DFT results

When NiAs-type palladium monoantimonide (ε_biax = +3% in the (0001) plane) is calculated with r2SCAN, the volume is 21.3 Å³/atom. Measurements on unstrained PdSb (P63/mmc) find a volume of 20.10 Å³/atom (diffraction).